Calculated properties

## CePt (Pm-3m)
PET-OMat-S (machine-learned potential) results
volume: 22.8 Å³ per atom
measured: CePt (Cmcm): volume = 23.78 Å³/atom (diffraction)